Zr$_2$SrBaO$_6$ (space group Amm2) by PBE → atomic volume 15 Å³/atom
FeTaS4 (space group Cmmm) by PBE → density of states N(E) averaged over approximately E$_F$ ± 0.4 eV 0.636 states/eV per atom, maximum site-projected spin moment 1.310 μB
PdPtFe$_2$ (space group Pmmm), using the Fe$_2$PtNi cell parameters by BLYP → density of states N(E) averaged over approximately E$_F$ ± 0.2 eV 0.572 states/eV per atom, mean carrier speed at the Fermi energy 4.812 10⁵ m/s, spin polarization near the Fermi level -39.48 %, maximum site-projected spin moment 2.729 μB
body-centered cubic molybdenum by SCAN → atomic volume 16 Å³/atom; vs experimental value: volume = 15.59 Å³/atom (diffraction)
NdSmMg$_2$ (space group Fm$\bar{3}$m) by r2SCAN → atomic volume 32 Å³/atom
LiNbO3-type lithium tantalate by r2SCAN → static k value 38; vs experimental value: static permittivity = 46 (real part, pyroelectric detector material)
Li$_2$GeVO$_4$ (space group Pmn2$_1$) by PBE+U → lattice parameter a 6.954 Å, cell length b 5.370 Å, length of lattice vector c 4.840 Å
SnSiC2 (space group P63mc), -1% uniaxial strain along [0001] by B3LYP → calculated direct band gap 3.623 eV
wurtzite zinc telluride, -1% [0001] uniaxial strain by PBEsol (remark: doubtful) → average transverse strain 0.238 %
Al$_3$Ni$_2$Ag (space group P2/m) by LAK (remark: doubtful: it includes the strain energy of another functional's geometry) → ΔH$_f$ -0.2 eV atom⁻¹
body-centered cubic niobium by r2SCAN → density of states N(E) averaged over approximately E$_F$ ± 0.2 eV 1.451 states/eV per atom, mean carrier speed at the Fermi energy 5.857 10⁵ m/s
WTa$_2$ (space group Fmmm), ε = +1.5% along [100], all other strain components zero by PBEsol → mean nearest-neighbour (NN) spacing 2.763 Å, shortest W–neighbor distance in the first coordination shell 2.763 Å, maximum first-shell W–neighbour separation r$_{max}$ 2.827 Å